Simulation summary

WC gives GeO3Ti (No. 221) a lowest optical phonon frequency at Γ (imaginary shown as negative) of -242.7 1/cm. GW (G₀W₀@PBEsol) predicts that cubic perovskite CsF3Hg has a calculated direct gap Eg,dir of 4.862 eV. DFT-PBEsol predicts that Ge3Si2Sn (No. 44) (-2% uniaxial strain along [010]) has a strain energy Es of 3.708 meV atom⁻¹ and a tension-positive uniaxial stress of -2.567 GPa. DFT (LDA) gives CoPtSi4 (No. 141) a mean density of states in a window of roughly ±0.4 eV centred on EF of 0.209 states/eV per atom. DFT-PBE gives rock-salt GaN (Fm-3m) (-1.5% biaxial strain in the (001) plane) a strain energy Es of 4.715 meV atom⁻¹ and an average of the two in-plane principal stresses (tension taken as positive) of -5.261 GPa. DFT-PBEsol predicts that RbS2Se2TlYb2 (No. 160) (-3.6% biaxial strain in the (0001) plane, other dimensions held) has a strain energy Es of 21.81 meV atom⁻¹ and an average of the two in-plane principal stresses (tension taken as positive) of -4.030 GPa. SevenNet-l3i5 (machine-learned potential) predicts that In2GaPAs2 (Cm) (-2% biaxial strain in the (001) plane) has a cell volume per atom of 25.9 Å3/atom. EAM (force field) gives MoTa6 (No. 12) (+3% uniaxial strain along [010]) a cell volume per atom of 17.8 Å3/atom. DFT-PBEsol gives AgHgNaO2 (No. 107) (at 7.5 GPa) (remark: doubtful) a shortest Hg–X distance (X in the first shell) of 1.992 Å and a longest Hg bond length in the first coordination shell of 2.044 Å. DFT (LDA) predicts that WZ AlAs (+1.5% shear strain between [0001] and [11-20]) has a static εr of 11.5. As measured, unstrained AlAs (zincblende, F-43m) has a static permittivity of 10.1 (300 K). DFT-PBEsol predicts that RuCoNi (I4mm) has a cell volume per atom of 11.4 Å3/atom. DFT-PBEsol gives Al2W (No. 65) a mass per unit volume of 8.792 g/cc, an average nearest-neighbor distance ⟨dNN⟩ of 2.677 Å, a lattice parameter a of 3.646 Å, a length of lattice vector b of 11.90 Å, a unit-cell edge length c of 4.139 Å and a mean W-site bond distance (CN = 12) of 2.773 Å. r2SCAN+rVV10 gives pyrochlore Lu2Mn2O7 a me* of 0.99 m_0. DFT-PBEsol gives AgLiO6Ta2 (No. 65) (on the lattice of NaLiTa2O6) a calculated direct gap Eg,dir of 1.478 eV. DFT (LDA) gives K2S3 (No. 62) an E_form of -0.96 eV/atom. Measurements on K2S3 (Cmc21) find a formation enthalpy of -467.3 kJ/mol (powder, 298.15 K, National Bureau of Standards selected value from evaluated thermochemical measurements). DFT-PBE gives D022 Al3Hf an E_form of -0.39 eV/atom. DFT-r2SCAN gives Co3FeNb2 (No. 194) an E_form of -0.08 eV/atom. r2SCAN+D3(BJ) predicts that CuSn2ZnO4 (P4mm) (at 1.5 GPa) has a cell volume per atom of 13.7 Å3/atom. rigid-ion Morse (force field) predicts that rhombohedral BaO3Ti (No. 160) (remark: doubtful) has a B0 of 163 GPa. Measurements on it find a bulk modulus of 124 GPa (rhombohedral perovskite, 175 K, high-pressure neutron powder diffraction). DFT-r2SCAN gives Zr2PtNiGe2 (P-4m2) (on the lattice of Ti2PtNiGe2) an average nearest-neighbor distance ⟨dNN⟩ of 2.472 Å and a mean Zr-site bond distance (CN = 10) of 2.743 Å. CHGNet 0.3.0 (machine-learned potential) gives half-Heusler AsLiZn a Voigt–Reuss–Hill shear modulus of 6.19 GPa, a Young's modulus (Voigt–Reuss–Hill average) of 17.72 GPa, an elastic modulus C11 of 62.29 GPa, an elastic modulus C12 of 34.38 GPa, an elastic modulus C44 of 3.33 GPa and an isotropic Poisson ratio (VRH) of 0.432. DFT-PBE gives ErCr6Sn6 (Cmmm) an E_form of 0.06 eV/atom. revPBE gives BaCaHf2O6 (No. 123) (at 5 GPa) (remark: doubtful) a hole effective mass (harmonic mean over directions) of 1.270 m_0. DFT-PBE predicts that Ca2TiSnO6 (Pmm2) (at 16 GPa) (remark: doubtful) has a hole effective mass (harmonic mean over directions) of 1.458 m_0.